[MACE-MPA-0 (machine-learned potential)] LaGaOSe2 [Pbcm, orthorhombic]: bulk elastic modulus = 67 GPa
[r²SCAN-L] HfV3C2N2 [P3m1, trigonal]: density of states N(E) averaged over approximately EF ± 0.2 eV = 0.725 states/eV per atom
[GGA-PBEsol] CdZnGe2Bi4 [I-4, tetragonal]: formation enthalpy = 0.2 eV/atom
[r²SCAN] CoV [Pm-3m] (remark: without LO-TO splitting): top zone-centre optical mode = 236 cm^-1
[MS0] WTa2S2Se4 [Cm] (remark: doubtful: it includes the strain energy of another functional's geometry): formation enthalpy = -0.8 eV/atom
[WC] Cu2Sb-type MnAlGe, -2% uniaxial strain along [001]: computed VBM–CBM gap = 0.0 eV [experiment: unstrained MnAlGe (P4/nmm): band gap = 0 eV (metallic, no gap)]
[LDA] AsCl2Br [P1, triclinic], at 4 GPa: softest optical mode frequency at q = 0 (negative if unstable) = 77.95 cm^-1
[GFN1-xTB (tight binding)] GaP: average volume per atom = 23 Å³ per atom [experiment: volume = 20.24 Å³/atom (diffraction)]